Simulation summary

When ordered Sn0.25Si0.75Te2 [C2, monoclinic] is calculated with PBE0, the calculated VBM–CBM gap is 2.22 eV.
When Co4Ni3Ti [I4/mmm, tetragonal] (at p = 9 GPa) is calculated with DFT-PBEsol, the D(E) averaged from about 0.2 eV below to about 0.2 eV above E_F is 1.327 states/eV per atom, the spin polarization around the Fermi energy is -71.86 % and the highest spin magnetic moment among all atomic sites is 1.127 μB.
We ran PET-OMat-S (machine-learned potential) on Co3CuTi2 [R-3m, rhombohedral] and found that its ΔH_f is -0.22 eV atom⁻¹.
We ran SevenNet-0 (machine-learned potential) on D022 NbAl3 [I4/mmm] (+1.5% shear strain between [100] and [001]) and found that its ΔE vs. the undeformed cell is 0.279 meV/atom and its shearing stress (τ) is 0.372 GPa.
When C20H10N2 [P-1, triclinic] (at p = 1.5 GPa) is calculated with PBEsol+D3, the average volume per atom is 8.8 Å3/atom. In the lab, C20H10N2 (P-1) at ambient pressure shows a volume of 10.24 Å³/atom (100 K, diffraction).
When MoNi4 [I4/m, tetragonal] (ε_[110] = +0.75%, uniaxial) is calculated with DFT-PBEsol, the average volume per atom is 11.2 Å3/atom. In experiments on unstrained MoNi4 (I4/m), the volume is 11.66 Å³/atom (diffraction).
When Pb4N2HCl [R-3m] is calculated with PET-OMAD-S (machine-learned potential), the VRH shear modulus G is 20.04 GPa, the E_Hill is 52.95 GPa, the elastic tensor component C11 is 82.81 GPa, the elastic tensor component C12 is 32.48 GPa, the elastic tensor component C13 is 36.85 GPa and the elastic tensor component C33 is 66.74 GPa.
When NbNi3 [Pmmn, orthorhombic] (uniaxial strain ∥ [100]: -3%, transverse dimensions constant) is calculated with PET-OMAD-S (machine-learned potential), the ΔE vs. the undeformed cell is 13.19 meV/atom and the σ (uniaxial, tension positive) is -12.31 GPa.